DFT results

Experimentally, AlSb (F-43m) has a volume of 28.86 Å³/atom (diffraction). According to MACE-MPA-0 (machine-learned potential), aluminium antimonide (AlSb) has a volume of 29.9 Å^3/atom.

At the GGA-PBE level, a neutral missing carbon atom (v$_{C}$) in CaC2-type strontium dicarbide (48 atoms per supercell) shows a net spin magnetisation per cell of 2 Bohr magnetons and a highest spin moment of any atom of 1.438 Bohr magnetons.

At the GGA-PBEsol level, MgZnF4 (space group I41md) shows a volume of 11.3 Å^3/atom.

According to MACE-MPA-0 (machine-learned potential), an ordered Zr$_{0.25}$Ti$_{0.75}$N(110) slab (space group P4/mmm) (d$_{slab}$ = 6.5 Å) has a surface energy γ of 1.32 J m⁻².

Experimentally, undoped MgO (rock-salt, Fm-3m) has a band gap of 7.8 eV (approximate). According to GGA-PBE, a neutral missing oxygen atom (v$_{O}$) in magnesia (MgO) (54 atoms per supercell) has a calculated largest eigenvalue gap in the neighborhood of the Fermi level of 2.435 eV and a calculated energy of the lowest unoccupied state relative to the highest occupied state of 2.435 eV.

According to r²SCAN, a carbon-for-nitrogen substitution (C$_{N}$) (site 1 of 7) in yttrium scandium indium nitride Y$_{2}$Sc$_{2}$In$_{3}$N$_{7}$ (space group Imm2) (C doping level: 14.3%) (remark: doubtful: the moment doesn't fit the electron count, so bands are partly filled on this k-mesh) has a net spin magnetisation per cell of 0.733 Bohr magnetons and a highest spin moment of any atom of 0.374 Bohr magnetons.

According to BLYP, the (001) surface of PdNi5Al6 (space group C2/m) (18.4 Å film) (remark: doubtful: it includes the strain energy of another functional's geometry) has a surface energy γ of 1.05 J m⁻².

At the SevenNet-0 (machine-learned potential) level, ordered In$_{0.6}$Al$_{0.4}$P (space group Imm2) shows an enthalpy of formation of -0.38 eV/atom.

According to GGA-PBEsol, the (11-20) surface of Y2Sc2Si3 (space group P-6m2) (7.1 Å film) has a work function of 3.82 eV.

At the PET-OMAD-S (machine-learned potential) level, KLiAg6Se4 (space group Cm) (remark: doubtful: the cell and its end members may not have kept one structure) shows an energy of mixing ΔE$_{mix}$ (reference states: KAg$_{3}$Se$_{2}$ and LiAg$_{3}$Se$_{2}$, both in space group C2/m) of 23.00 meV per atom.

According to GGA-PBE, an ordered CdS$_{0.2}$Te$_{0.8}$(11-20) slab (space group R3m) (d$_{slab}$ = 6.9 Å) has a CBM depth below vacuum of 3.95 eV.

As measured, ZrO2 (P42/nmc) has a = 5.11 Å (tetragonal, face-centred fluorite-type cell). At the GGA-PBE level, tetragonal zirconium oxide shows a cell length a of 3.623 Å and a lattice constant c of 5.281 Å.